compound	space group	system	observed	method	remark	result
tetragonal Zr5Au2O (zirconium gold oxide)	I4/mmm	-	-	r2SCAN	-	formation energy per atom -1.1 eV atom⁻¹
orthorhombic Li2TlCl3 (lithium thallium chloride)	Immm	-	-	r2SCAN+rVV10	-	net magnetization 0.0 μB per atom
aphthitalite (K3Na(SO4)2)	-	-	density 2703 kg/m³ (aphthitalite, X-ray)	r2SCAN	-	mass per unit volume 2.73 g/cc; ΔE vs. competing phases -4 meV/atom; atomisation energy per atom 4.34 eV atom⁻¹
cubic RbTlMg2F6 (rubidium thallium magnesium fluoride)	Fm-3m	-	-	DD-r2SCANH with spin-orbit coupling	-	calculated E_gap 8.0 eV
trigonal Tl2B3N3S	P321	-	-	r2SCAN+rVV10	-	mass per unit volume 5.24 g/cc; atomisation energy per atom 5.60 eV atom⁻¹
Rb4KF5	I4/m	-	-	HSE06	-	calculated E_gap 7.7 eV
alpha-NaVO3	C2/c	-	NaVO3 (Cc): volume 13.74 Å³/atom (diffraction)	r2SCAN	-	volume per atom 14 Å^3/atom
orthorhombic ScRhSi (scandium rhodium silicide)	Pnma	(101)-oriented surface	-	PET-MAD, on structures that it relaxed and DFT didn't	on (101), nearest to Si	energy barrier for N2(ads) dissociation from a machine learning force field (MLFF), with structures optimised by the same model 0.74 eV; ETS for N2 dissociation (relaxed and evaluated with an ML potential) -0.06 eV; N2 dissociation final-state energy EFS (adjacent fragments, ML potential energies and geometries) -2.07 eV
Sb solute in Cu at T = 355 °C	-	-	-	our DFT code (LDA)	-	solute–vacancy binding energy 0.597 eV; activation barrier for impurity exchange with a neighbouring vacancy 0.490 eV; Q (impurity diffusion) 1.66 eV; decimal logarithm of the solute diffusion coefficient in square centimetres per second -15.37
orthorhombic CuGaCl4 (copper gallium chloride)	P222	-	-	r2SCAN	-	net magnetization 0.0 μB per atom
PaON	P4/nmm	-	-	DD-r2SCANH with spin-orbit coupling	-	energy by which the lowest direct gap exceeds the band gap with the DD-r2SCANH functional 0.19 eV
CuAlS2–CuGaS2 mixed crystal with 10% CuGaS2 and Zn impurities at a density of 10^18.5 cm⁻³ (growth conditions: 950 °C, anion share 1, copper share 1)	-	-	-	VASP (PBEsol with hybrid band edges)	-	solid solubility as log10(atoms/cm³) 21.09; μ − μ_sat -0.746 eV